Compound, Symmetry, Case, Theory, Remark, Result, experiment
Ba2La2CdO6, I4/mmm, -, PBEsol, -, density of states within about 0.4 eV of the Fermi energy 0.073 states/eV per atom, -
TlSbO3, R-3, -, LAK, doubtful, CBM effective mass 0.72 mₑ, -
silver aluminate, R3m, at 3 gigapascals, RPBE+D3+SOC, -, direction-averaged hole mass mh (harmonic mean) 1.385 mₑ, -
CdHgPCl, Pmm2, ε_biax = +2.4% in the (010) plane, PBE, -, cell volume per atom 31 A^3/atom, -
ZrTa4W3C8, R3m, -0.8% biaxial strain in the (0001) plane, PBEsol, -, strain component in the direction normal to (0001) 0.768 %, -
SrSn2As2, R-3m, +1.6% biaxial strain in the (0001) plane, r2SCAN, -, cell volume per atom 29 A^3/atom, unstrained SrSn2As2 (R-3m): volume = 27.27 Å³/atom (diffraction)
NbMoN2, P63/mmc, ε_biax = -1.5% in the (0001) plane, PBE, -, strain component in the direction normal to (0001) 0.674 %, -
Rb2TaNbO6, Pmm2, at 10 gigapascals, PBE, -, calculated lowest direct band-gap energy E_dir 2.020 eV, -
PbCd4Se5, Imm2, "+1.5% biaxial strain parallel to (010), zero out-of-plane strain", PBE, -, CBM effective mass 0.79 mₑ, -
VNb2CN2, Immm, -, MACE-MPA-0 (machine-learned potential), -, cell volume per atom 10 A^3/atom, -
PtCrO2, C2/m, -, PBEsol, -, density of states within about 0.4 eV of the Fermi energy 0.198 states/eV per atom; maximum local spin moment 2.652 μ_B, -
Hg2STe, P-4m2, -0.5% biaxial strain in the (001) plane, r2SCAN, -, lattice constant a 4.411 Å; cell length c 6.270 Å; volumetric mass density 7.634 g/cc; mean distance to the closest neighbouring atom 2.660 Å; min. S–1NN distance 2.610 Å; longest S bond length in the first coordination shell 2.610 Å, -
magnesium aluminate, R3m, ε_biax = -1% in the (0001) plane, LAK, -, CBM effective mass 0.40 mₑ, -
thallium chloride, Fm-3m, -, HSE06, -, calculated lowest direct band-gap energy E_dir 3.157 eV, "TlCl (CsCl structure, Pm-3m): smallest direct gap = 3.41 eV (4.2 K, X6+ to X6-)"
TaNbCN, R3m, ε_biax = -1% in the (10-10) plane, PBEsol, -, density of states within about 0.2 eV of the Fermi energy 0.299 states/eV per atom; average vF 7.849 10⁵ m/s; elastic strain energy 4.475 meV atom⁻¹; direction-averaged in-plane stress σip (positive for tension) -6.489 GPa, -
MnSeO5, C2/c, -, r2SCAN, -, net magnetization 0.4 Bohr magnetons per atom, -